Formula, Symmetry, Case, Functional, Result, measured
orthorhombic Pd₆Sc₂ZrMg₃, Immm, -, r2SCAN, density of states N(E) averaged over approximately EF ± 0.4 eV 0.568 states/eV per atom, -
PdAg, Pmma, -, vdW-DF-C09, density of states N(E) averaged over approximately EF ± 0.4 eV 0.603 states/eV per atom, -
hexagonal GaMo₃C₂, P6₃/mmc, constrained to the V₃GaC₂ lattice, PBEsol, density of states N(E) averaged over approximately EF ± 0.4 eV 0.621 states/eV per atom, -
cubic CdFrI₃, Pm3̄m, -, LDA, density of states N(E) averaged over approximately EF ± 0.4 eV 0.638 states/eV per atom, -
SrTiPt2, Cmmm, -, rev-vdW-DF2, density of states N(E) averaged over approximately EF ± 0.4 eV 0.661 states/eV per atom, -
γ′-trinickel aluminide, Pm3̄m, -, r2SCAN+rVV10, density of states N(E) averaged over approximately EF ± 0.4 eV 0.608 states/eV per atom; spin polarization near EF -50.27 %; max. atomic spin moment ms 0.347 μ_B, "ordered moment = 0.075 μB (cubic Cu3Au type (L1_2), for Ni, magnetisation)"
rhombohedral GaRu₂Mn, R3̄m, -, rev-vdW-DF2, density of states N(E) averaged over approximately EF ± 0.4 eV 0.470 states/eV per atom; max. atomic spin moment ms 2.451 μ_B, -
Pr2Sn2O5S2, I4/mmm, -, PBEsol+SOC, density of states N(E) averaged over approximately EF ± 0.4 eV 1.072 states/eV per atom; max. atomic spin moment ms 1.803 μ_B; max. abs. orbital moment on a single atom 1.619 μ_B, -
D1a Ni₄W, -, -, BEEF-vdW, density of states N(E) averaged over approximately EF ± 0.4 eV 1.056 states/eV per atom, -
trigonal GeSn₂, P3m1, under uniaxial strain of +1.5% in the [0001] direction, HSE06, density of states N(E) averaged over approximately EF ± 0.4 eV 0.079 states/eV per atom; E_strained − E_unstrained 1.981 meV atom⁻¹; uniaxial normal stress (compression negative) 1.363 GPa, -
L12 TiAl3, Pm-3m, -, SCAN, density of states N(E) averaged over approximately EF ± 0.4 eV 0.530 states/eV per atom, -
trigonal Cu₉Pd₂Li, P3̄m1, -, LDA, density of states N(E) averaged over approximately EF ± 0.4 eV 0.313 states/eV per atom, -